PBEsol gives CoPt2Cu2 (P-3m1) (-1.2% axial strain in the [0001] direction) an atomic volume of 12.9 Å^3/atom. r²SCAN predicts that Ge7C (Pmm2) has an atomic volume of 19.8 Å^3/atom. LDA gives MnCo (Pm-3m) an atomic volume of 10.7 Å^3/atom. r²SCAN predicts that Ag5PO4F2 (Amm2) (+1.5% axial strain in the [100] direction) has an atomic volume of 13.8 Å^3/atom. r²SCAN gives HgTe (P6_3/mmc) (remark: doubtful: it relaxed to a cell whose proportions differ from the given one's by over 8%) an atomic volume of 36.5 Å^3/atom. Experiment gives HgTe (F-43m) a volume of 33.70 Å³/atom (diffraction). BEEF-vdW gives TaTiW2Co8 (P3m1) an atomic volume of 12.3 Å^3/atom. N12 gives ordered SnS0.2Te0.8 (Imm2) an atomic volume of 30.9 Å^3/atom. r²SCAN predicts that PbTl2Se2O8 (R-3m) has an atomic volume of 16.5 Å^3/atom. PBEsol gives Rb3TcO4 (I-42m) (+1% axial strain in the [100] direction) an atomic volume of 20.7 Å^3/atom. r²SCAN predicts that PX-phase PbTiO3 has an atomic volume of 14.7 Å^3/atom. In experiments on it, the volume is 14.65 Å³/atom (293 K, diffraction). PET-OMat-S (machine-learned potential) predicts that NiCuIn (Imma) (at 4.5 GPa) has an atomic volume of 14.1 Å^3/atom. rev-vdW-DF2 gives Ga3SbSe2Te4 (Pm) an atomic volume of 28.2 Å^3/atom. PET-MAD-S 1.6+D3(BJ) (machine-learned potential) gives C16H11ClO (P1) an atomic volume of 10.1 Å^3/atom. In the lab, it shows a volume of 10.22 Å³/atom (100 K, diffraction). SevenNet-0 (machine-learned potential) gives PtAu5 (C2/m) an atomic volume of 17.6 Å^3/atom. MACE-MPA-0 (machine-learned potential) predicts that Mg4La2NdCu4 (Immm) (remark: doubtful: it relaxed to a cell whose proportions differ from the given one's by over 8%) has an atomic volume of 22.6 Å^3/atom. vdW-DF-C09 gives ZnTe (P63/mmc) (at 4 GPa) an atomic volume of 26.5 Å^3/atom. In the lab, ZnTe (F-43m) at ambient pressure shows a volume of 28.22 Å³/atom (diffraction). MACE-MPA-0 (machine-learned potential) predicts that murdochite (Cu6PbO8) (at 6 GPa) has an atomic volume of 13.2 Å^3/atom. PBEsol gives BeCaO2 (I-42d) (+1.5% biaxial strain in the (001) plane) an atomic volume of 10.1 Å^3/atom. SevenNet-l3i5 (machine-learned potential) predicts that Ca2V3O8 (C2/m) (ε_biax = -1.5% in the (001) plane) has an atomic volume of 12.4 Å^3/atom. r2SCAN-L gives Ca3CoO (Pm-3m) an atomic volume of 21.4 Å^3/atom. SevenNet-0 (machine-learned potential) gives AgZn2GaO4 (C2) an atomic volume of 13.2 Å^3/atom. vdW-DF-cx predicts that Sc4PbAsTe2 (P2/m) has an atomic volume of 23.8 Å^3/atom. r²SCAN predicts that Ca3Zn3Hg (Imm2) has an atomic volume of 25.1 Å^3/atom. r2SCAN-L predicts that cubic LuCu5 has an atomic volume of 14.1 Å^3/atom. rev-vdW-DF2 predicts that PbFBr (C2/m) has an atomic volume of 27.0 Å^3/atom. In the lab, PbFBr (P4/nmm) shows a volume of 22.10 Å³/atom (diffraction). EAM (force field) predicts that PtCo4Pd (P3m1) has an atomic volume of 12.5 Å^3/atom. HSE06 predicts that MgSn4Se5 (I4/m) has an atomic volume of 26.3 Å^3/atom. PBEsol predicts that MgIrAgIn (P42/mmc) has an atomic volume of 16.7 Å^3/atom. LDA predicts that GaS (Cmcm) has an atomic volume of 20.5 Å^3/atom. In the lab, GaS (P63/mmc) shows a volume of 21.57 Å³/atom (diffraction). r²SCAN predicts that CuMnO2 (P-1) has an atomic volume of 11.5 Å^3/atom. As measured, CuMnO2 (C2/m) has a volume of 11.38 Å³/atom (diffraction). optB88-vdW predicts that InBi2 (P6/mmm) (-0.8% uniaxial strain along [1-100]) has an atomic volume of 33.4 Å^3/atom. PET-MAD-S 1.6 (machine-learned potential) predicts that MgV2S4 (Imm2) (at 4 GPa) has an atomic volume of 16.1 Å^3/atom.